Computed values

NaMgAsO<sub>4</sub> in I-4 by PBEsol => cell parameter a 5.269 angstrom, c-axis lattice parameter 7.735 angstrom, ρ 2.880 g cm⁻³, mean nearest-neighbour distance 1.837 angstrom
RuAl<sub>3</sub> in P6<sub>3</sub>/mmc by SCAN => density of states N(E) averaged over approximately E<sub>F</sub> ± 0.2 eV 0.256 states/eV per atom
PbCdSe<sub>2</sub> in P3m1 by r2SCAN => heat of formation -0.6 eV/atom
RbAlSe2O8 in P-3m1, at 8 GPa by PBEsol => photon energy at which the absorption coefficient reaches 10 μm⁻¹ 4.617 eV, reflectance at 589 nm 8.978 %, refractive index at 589 nm 1.856, optical extinction coefficient at a wavelength of 589 nm 0.000, refractive index at 193 nm 1.860, optical extinction coefficient at a wavelength of 193 nm 0.425
C<sub>38</sub>H<sub>40</sub>Cl<sub>6</sub>N<sub>6</sub>O<sub>2</sub>S<sub>2</sub> in P-1, under 2 GPa pressure by PET-OMAD-S+D3(BJ) (machine-learned potential) => volume per atom 9 A^3/atom; vs observed: C38H40Cl6N6O2S2 (P-1) at ambient pressure: volume = 11.05 Å³/atom (173 K, diffraction)
Ni2Pd2In5Bi in P3m1 by PBEsol => heat of formation -0.3 eV/atom
ordered Mg<sub>0.4</sub>Zn<sub>0.6</sub>S in Imm2, uniaxial strain ε = -1% along [010] by PBEsol => volume per atom 20 A^3/atom
ordered Ga<sub>0.25</sub>Al<sub>0.75</sub>N in R3m by PET-OMat-S (machine-learned potential) => bulk modulus B<sub>0</sub> 185 GPa
Au<sub>5</sub>NiSb in P4/mmm by HSE06 => bulk modulus B<sub>0</sub> 116 GPa
β-Cr<sub>2</sub>N in P-31m, uniaxial strain ε = -2.4% along [0001] by revTPSS => calculated band gap 0.0 eV; vs observed: unstrained Cr2N (P-31m): band gap = 0 eV (metallic, no gap)
TiNBr in R-3m, under biaxial strain of -0.75% in the (0001) plane by rev-vdW-DF2 => volume per atom 16 A^3/atom; vs observed: unstrained TiNBr (Pmmn): volume = 18.26 Å³/atom (diffraction)
1T-ZrSe<sub>2</sub> in P-3m1 by r2SCAN+D3(BJ) => bulk modulus B<sub>0</sub> 35 GPa